trigonal ordered Rb0.5Li0.5MnP (space group No. 164) was studied in r2SCAN+rVV10, where its mean atomic volume equals 20.3 Å³ per atom.
Tl2GeTe5 (space group I4/mcm) was studied in r2SCAN+rVV10, where its mean atomic volume equals 32.5 Å³ per atom.
tetragonal GdCu2Br5 (space group No. 87) was studied in r2SCAN+rVV10, where its mean atomic volume equals 27.1 Å³ per atom.
tetragonal Si5H8Cl4 (space group No. 82) was studied in r2SCAN+D4, where its mean atomic volume equals 17.1 Å³ per atom. In experiments on it, the volume is 17.44 Å³/atom (150 K, diffraction).
Within r²SCAN, orthorhombic Cs2PtSb2 (space group No. 65) is found to have a mean atomic volume of 39.3 Å³ per atom.
cubic Pd2HfIn (space group No. 225) was studied in r²SCAN, where its mean atomic volume equals 17.5 Å³ per atom.
Within PBE, rhombohedral cesium bromodichloride (space group No. 166) is found to have a mean atomic volume of 36.5 Å³ per atom.
trigonal Li3Be2O2F3 (space group No. 164) was studied in r²SCAN, where its mean atomic volume equals 7.4 Å³ per atom.
Within r²SCAN, orthorhombic ordered Hf0.5Ti1.5As (space group No. 31) is found to have a mean atomic volume of 16.6 Å³ per atom.
Within r2SCAN+rVV10, tetragonal TcN2Cl4 (space group No. 87) is found to have a mean atomic volume of 21.5 Å³ per atom.
tetragonal MgIBr (space group No. 98) was studied in r²SCAN, where its mean atomic volume equals 43.6 Å³ per atom.
hexagonal RbMgSb (space group No. 187) was studied in HSEsol, where its mean atomic volume equals 37.1 Å³ per atom.
Within r2SCAN+U, orthorhombic magnesium ferrite (space group No. 63) is found to have a mean atomic volume of 9.8 Å³ per atom. In experiments on MgFe2O4 (P4122), the volume is 9.98 Å³/atom (diffraction).
Within PBE, tetragonal lithium orthomolybdate (space group No. 121) is found to have a mean atomic volume of 14.0 Å³ per atom. When Li2MoO4 (R-3) is measured, the volume is 13.49 Å³/atom (150 K, diffraction).
Within r2SCAN+U, orthorhombic AgCdZnF5 (space group No. 47) (no spin) is found to have a mean atomic volume of 17.8 Å³ per atom.
Sr2RhO4 (space group Cmce) was studied in r²SCAN, where its mean atomic volume equals 13.7 Å³ per atom.
Within PBE, beta′-NdMg7 (space group No. 59) is found to have a mean atomic volume of 24.6 Å³ per atom.
Within r2SCAN+U, triclinic Ge2O3(SO4) (space group No. 1) is found to have a mean atomic volume of 12.6 Å³ per atom.
Within r²SCAN, beta-trigermanium tetranitride (space group No. 176) is found to have a mean atomic volume of 12.3 Å³ per atom.
Ca4SbPO (space group P4/nmm) was studied in r2SCAN+rVV10, where its mean atomic volume equals 24.3 Å³ per atom.
Within r2SCAN+U, trigonal LiSrVF6 (space group No. 163) is found to have a mean atomic volume of 13.6 Å³ per atom.
Within r²SCAN, BaMn2N2 (space group P-3m1) is found to have a mean atomic volume of 14.8 Å³ per atom.
Rb34Sr7S24 (space group P1) was studied in r²SCAN, where its mean atomic volume equals 37.2 Å³ per atom.
BaO·2H2O (space group P4mm) was studied in r2SCAN+rVV10, where its mean atomic volume equals 9.1 Å³ per atom.
LuBr3 (space group R-3c) was studied in r2SCAN+rVV10, where its mean atomic volume equals 30.8 Å³ per atom.
KLaCoO4 (space group P4/nmm) was studied in r2SCAN+U, where its mean atomic volume equals 13.8 Å³ per atom.
Within rev-vdW-DF2, trigonal Hf3Te2S4 (space group No. 164) is found to have a mean atomic volume of 24.4 Å³ per atom.
orthorhombic CaBeH4 (space group No. 63) was studied in r²SCAN, where its mean atomic volume equals 10.6 Å³ per atom.
trigonal Li2TlCuO3 (space group No. 156) was studied in r²SCAN, where its mean atomic volume equals 12.5 Å³ per atom.
Within r2SCAN+rVV10, triclinic Ag3Au2In5Se10 (space group No. 1) is found to have a mean atomic volume of 27.4 Å³ per atom.
Within r²SCAN, szomolnokite (FeSO4·H2O) (space group No. 15) is found to have a mean atomic volume of 10.1 Å³ per atom. In the lab, FeSO4·H2O (C2/c) shows a volume of 10.10 Å³/atom (113 K, diffraction).
rhombohedral Tl4InBr5 (space group No. 166) was studied in r2SCAN+rVV10, where its mean atomic volume equals 30.6 Å³ per atom.